vdW-DF2 predicts that Sr3Fe3Si2SbO14 (P321) (remark: not the ground state) has a largest spin moment on one atom of 4.002 μB. In the lab, it shows an ordered moment of 4.31 μB (for Fe, 1.8 K, neutron powder diffraction).